r²SCAN+SOC gives NiCu2Zn3 [P4/mmm] a cell volume per atom of 12.2 A^3/atom.
HSE gives Fr2AgGaF6 [Fm-3m, No. 225] ((111) plane strained biaxially by -1.5%) a cell volume per atom of 17.9 A^3/atom.
LDA predicts that In4BiSb2Se [I-42m, No. 121] ((100) plane strained biaxially by +2%) has a cell volume per atom of 34.6 A^3/atom.
SevenNet-0+D3(BJ) (machine-learned potential) gives TiSnPtS6 [R3, No. 146] ((0001) plane strained biaxially by +1.2%) (remark: doubtful: it relaxed to a cell whose proportions differ from the given one's by over 8%) a cell volume per atom of 19.2 A^3/atom.
MACE-MPA-0 (machine-learned potential) predicts that Hf3ZrN4 [Cmmm] has a cell volume per atom of 11.8 A^3/atom.
HSE predicts that Y2In2S [R-3m, No. 166] has a cell volume per atom of 26.4 A^3/atom.
GGA-PBEsol predicts that Cu2Al2SO3 [Cm] has a cell volume per atom of 11.1 A^3/atom.
In experiments on TiSe (Pnma), the volume is 17.56 Å³/atom (diffraction). r²SCAN+D3(BJ)-ATM+SOC gives titanium(II) selenide [Pnma, No. 62] a cell volume per atom of 17.3 A^3/atom.
SevenNet-l3i5 (machine-learned potential) predicts that dibarium germanate [Fddd, No. 70] has a cell volume per atom of 19.3 A^3/atom.
MS2 gives PbCdSnS3 [P3m1, No. 156] ((0001) plane strained biaxially by -1.5%) a cell volume per atom of 23.2 A^3/atom.
HISS gives BaSrNb2O6 [Fm-3m] (at 10 GPa) a cell volume per atom of 12.6 A^3/atom.
EAM (force field) predicts that Ni5Al3 [Cmmm, No. 65] ((100) plane strained biaxially by -1%) has a cell volume per atom of 11.1 A^3/atom.
Experiment gives unstrained GeO2 (P42/mnm) a volume of 9.20 Å³/atom (diffraction). GGA-PBEsol predicts that rutile GeO2 [P42/mnm] (+2% uniaxial strain along [001]) has a cell volume per atom of 9.5 A^3/atom.
In the lab, unstrained InN (P63mc) shows a volume of 15.39 Å³/atom (diffraction). SOGGA predicts that rock-salt indium mononitride ((110) plane strained biaxially by -1.6%) has a cell volume per atom of 12.2 A^3/atom.
r²SCAN gives germanium(IV) selenide [I-42d, No. 122] ((110) plane strained biaxially by +3%) a cell volume per atom of 29.1 A^3/atom.
r²SCAN+D3(BJ)-ATM gives Mg2H2O3 [P-3m1] (-3% uniaxial strain along [11-20]) a cell volume per atom of 8.2 A^3/atom.
r²SCAN predicts that Sr2Au2ZnSi5 [Amm2, No. 38] has a cell volume per atom of 19.7 A^3/atom.
PET-MAD-S 1.6 (machine-learned potential) gives W3VN4 [Pm, No. 6] a cell volume per atom of 11.3 A^3/atom.
GGA-PBEsol gives L12 Pt3Cu a cell volume per atom of 14.2 A^3/atom.
HSE06+D3(BJ) gives Nb3SeTe8 [C2/m] a cell volume per atom of 25.2 A^3/atom.
In experiments on ZrCr2 (Fd-3m), the volume is 15.65 Å³/atom (diffraction). HSE gives C15 ZrCr2 [Fd-3m, No. 227] a cell volume per atom of 14.7 A^3/atom.
GGA-PBEsol predicts that CoAl2Cu [P4/mmm, No. 123] has a cell volume per atom of 12.1 A^3/atom.
GGA-PBEsol gives SrPd2Au4 [I4/mmm, No. 139] a cell volume per atom of 18.6 A^3/atom.
PET-OMat-S (machine-learned potential) gives Y2PtAu [P4/mmm, No. 123] a cell volume per atom of 22.4 A^3/atom.